Task: estimate the MS2 result for IrAsSe (P213).
Answer: threshold energy for strong absorption (10 per micrometer) 2.173 eV, reflectance at 589 nm 46.04 %, refractive index at 589 nm 5.196, extinction coefficient at 589 nm 0.357, refractive index at 193 nm 1.858 and extinction coefficient at 193 nm 2.464

Q: What does DFT-r2SCAN give for Cd2Ge2As3P (No. 5)?
A: The threshold energy for strong absorption (10 per micrometer) is 1.634 eV, the reflectance at 589 nm is 41.65 %, the refractive index at 589 nm is 3.925, the extinction coefficient at 589 nm is 1.628, the refractive index at 193 nm is 1.399 and the extinction coefficient at 193 nm is 2.337.

Task: estimate the DFT-PBEsol result for Na3AgAl2B2S8 (No. 5).
Answer: threshold energy for strong absorption (10 per micrometer) 3.281 eV, reflectance at 589 nm 19.43 %, refractive index at 589 nm 2.577, extinction coefficient at 589 nm 0.000, refractive index at 193 nm 2.311 and extinction coefficient at 193 nm 1.970

Q: What does SCAN give for β-MgMoO4 (No. 12)?
A: The threshold energy for strong absorption (10 per micrometer) is 4.334 eV, the reflectance at 589 nm is 12.66 %, the refractive index at 589 nm is 2.105, the extinction coefficient at 589 nm is 0.000, the refractive index at 193 nm is 2.054 and the extinction coefficient at 193 nm is 0.710.
In experiments on it, the refractive index is 1.82 (powder, at 589 nm, least principal value, grain immersion in white light).

Q: What does PBE0-1/3 give for Sn4Hg2SeS2Te3 (No. 6)?
A: The threshold energy for strong absorption (10 per micrometer) is 2.225 eV, the reflectance at 589 nm is 44.26 %, the refractive index at 589 nm is 4.966, the extinction coefficient at 589 nm is 0.204, the refractive index at 193 nm is 1.336 and the extinction coefficient at 193 nm is 2.050.

Q: What does DFT-HSE06 give for Ti3Pd3GeSi2 (No. 44)?
A: The threshold energy for strong absorption (10 per micrometer) is 1.918 eV, the reflectance at 589 nm is 58.49 %, the refractive index at 589 nm is 6.936, the extinction coefficient at 589 nm is 1.962, the refractive index at 193 nm is 2.040 and the extinction coefficient at 193 nm is 2.488.

Q: What does TPSS give for CoRhAs2P2 (No. 7)?
A: The threshold energy for strong absorption (10 per micrometer) is 0.977 eV, the reflectance at 589 nm is 49.85 %, the refractive index at 589 nm is 5.201, the extinction coefficient at 589 nm is 1.741, the refractive index at 193 nm is 1.482 and the extinction coefficient at 193 nm is 2.529.

Q: What does rSCAN give for Cu2ZnGa2Se3S2 (No. 8)?
A: The threshold energy for strong absorption (10 per micrometer) is 2.209 eV, the reflectance at 589 nm is 26.64 %, the refractive index at 589 nm is 3.062, the extinction coefficient at 589 nm is 0.442, the refractive index at 193 nm is 2.427 and the extinction coefficient at 193 nm is 2.045.

Task: estimate the evGW0@r2SCAN result for IrRhP4 (Pc).
Answer: threshold energy for strong absorption (10 per micrometer) 2.075 eV, reflectance at 589 nm 43.38 %, refractive index at 589 nm 4.798, extinction coefficient at 589 nm 0.528, refractive index at 193 nm 2.130 and extinction coefficient at 193 nm 2.582

Q: What does rev-vdW-DF2 give for GeS2 (No. 137)?
A: The threshold energy for strong absorption (10 per micrometer) is 3.122 eV, the reflectance at 589 nm is 24.66 %, the refractive index at 589 nm is 2.959 and the refractive index at 193 nm is 1.798.
As measured, GeS2 (amorphous) has a refractive index of 2.1635 (at 532 nm).

Task: estimate the BEEF-vdW result for Ag2Al2SSe3 (No. 5).
Answer: threshold energy for strong absorption (10 per micrometer) 3.116 eV, reflectance at 589 nm 23.17 %, refractive index at 589 nm 2.848, extinction coefficient at 589 nm 0.144, refractive index at 193 nm 2.348 and extinction coefficient at 193 nm 1.907

Task: estimate the TM result for Au4SiGeO6 (No. 1).
Answer: threshold energy for strong absorption (10 per micrometer) 2.740 eV, reflectance at 589 nm 21.20 %, refractive index at 589 nm 2.695, extinction coefficient at 589 nm 0.162, refractive index at 193 nm 1.883 and extinction coefficient at 193 nm 1.173

Task: estimate the B3PW91 result for BeO (P42/mnm).
Answer: threshold energy for strong absorption (10 per micrometer) 10.08 eV, reflectance at 589 nm 5.571 %, refractive index at 589 nm 1.618, extinction coefficient at 589 nm 0.000, refractive index at 193 nm 1.706 and extinction coefficient at 193 nm 0.000
Measurements on BeO (bromellite (wurtzite type), P63mc) find a refractive index of 1.719 (at 589 nm).

Task: estimate the DFT-PBEsol result for Zn4AlIn3N4O4 (No. 1).
Answer: threshold energy for strong absorption (10 per micrometer) 2.289 eV, reflectance at 589 nm 18.46 %, refractive index at 589 nm 2.421, extinction coefficient at 589 nm 0.416, refractive index at 193 nm 2.069 and extinction coefficient at 193 nm 1.095

Q: What does DFT-r2SCAN give for InGaZnO4 (No. 8)?
A: The threshold energy for strong absorption (10 per micrometer) is 3.761 eV, the reflectance at 589 nm is 11.94 %, the refractive index at 589 nm is 2.052, the extinction coefficient at 589 nm is 0.081, the refractive index at 193 nm is 2.059 and the extinction coefficient at 193 nm is 0.548.

Q: What does TM give for Si2AsNO (No. 4)?
A: The threshold energy for strong absorption (10 per micrometer) is 3.074 eV, the reflectance at 589 nm is 21.73 %, the refractive index at 589 nm is 2.746, the extinction coefficient at 589 nm is 0.000, the refractive index at 193 nm is 1.859 and the extinction coefficient at 193 nm is 1.590.